Computed values

CaLaTi2O6 (R32, #155); SevenNet-l3i5 (machine-learned potential); V/N: 12.0 A^3/atom
Cd2ZnS3 (P63mc, #186); HSE06 hybrid DFT; V/N: 23.6 A^3/atom
Mg4Bi2O (I4/mmm, #139); HSEsol; V/N: 19.8 A^3/atom
A15 Ta3Sn, -2.4% biaxial strain in the (001) plane; r2SCAN meta-GGA; V/N: 18.0 A^3/atom; vs observed: unstrained Ta3Sn (Pm-3n): volume 18.36 Å³/atom (diffraction)
GeSi2 (P3m1, #156), -1.2% uniaxial strain along [0001]; WC; V/N: 20.8 A^3/atom
ScAuGe (F-43m), -1.6% uniaxial strain along [111]; r2SCAN meta-GGA; V/N: 20.1 A^3/atom; vs observed: unstrained ScAuGe (P63mc): volume 18.34 Å³/atom (diffraction)
KAgZn3S3O (Cm); SevenNet-0 (machine-learned potential); V/N: 20.1 A^3/atom
La3YO (Pm-3m, #221), at 2 GPa; HSE06 hybrid DFT; V/N: 27.1 A^3/atom
ScTaN2O (Ima2, #46); DFT (PBEsol); V/N: 11.5 A^3/atom
BaMgC2N4 (P2/m, #10); DFT (PBEsol); V/N: 14.7 A^3/atom
BaSnF6 (R-3m, #166); r2SCAN meta-GGA; V/N: 15.1 A^3/atom
K2CuAuO4 (Amm2, #38); DFT (PBEsol); V/N: 18.4 A^3/atom
NbIr2 (I4/mmm, #139); DFT (PBEsol); V/N: 15.5 A^3/atom
Zr3Ru (Immm, #71); optB86b-vdW; V/N: 19.7 A^3/atom
MgCd2ZnSe4 (Cm); DFT (PBEsol); V/N: 26.1 A^3/atom
FrCsAgScCl6 (F-43m); DFT (PBEsol); V/N: 27.7 A^3/atom
ordered Hf0.5Ti0.5GeO4 (I-4, #82), at 4 GPa; DFT (PBEsol); V/N: 9.7 A^3/atom
L12 Pt3Ag, -1% uniaxial strain along [110]; optB86b-vdW; V/N: 15.6 A^3/atom; vs observed: unstrained Pt3Ag (Pm-3m): volume 14.83 Å³/atom (diffraction)
CaIr2SiSn (I4mm, #107); LAK; V/N: 19.5 A^3/atom
BaLaPd2P2 (P-3m1); r2SCAN meta-GGA; V/N: 22.8 A^3/atom
ordered LiBa0.5Sr0.5Sb (P-3m1, #164); r2SCAN meta-GGA; V/N: 30.1 A^3/atom
HfTaNbIr (F-43m); rSCAN; V/N: 17.3 A^3/atom
Zn2SnSiAs4 (I-42m), at 0.5 GPa; HISS; V/N: 22.8 A^3/atom
ordered Ba0.25Sr0.75O (Pm-3m, #221); DFT (PBEsol); V/N: 18.0 A^3/atom
ordered BaRu2GeAs0.5P0.5 (Amm2, #38); DFT (PBEsol); V/N: 20.0 A^3/atom
MgZn4S2Se3 (R3m); HSE06 hybrid DFT; V/N: 22.4 A^3/atom
Y3AgGa2 (P4/mmm, #123); r²SCAN+D3(BJ); V/N: 22.7 A^3/atom
HfAlB4 (P6/mmm, #191), 1 + 1 superlattice; DFT (PBEsol); V/N: 9.1 A^3/atom
MgSn3Se4 (Cmmm, #65); CAM-B3LYP; V/N: 26.9 A^3/atom
rocksalt ZnO; vdW-DF-C09; V/N: 9.8 A^3/atom; vs observed: ZnO (P63mc): volume 11.90 Å³/atom (293 K, diffraction)
hexagonal GaN, +2.4% uniaxial strain along [1-100]; PET-MAD-S 1.6 (machine-learned potential); V/N: 11.5 A^3/atom; vs observed: unstrained GaN (P63mc): volume 11.52 Å³/atom (diffraction)
LaCu2Zn2 (I4/mmm, #139); AM05; V/N: 17.7 A^3/atom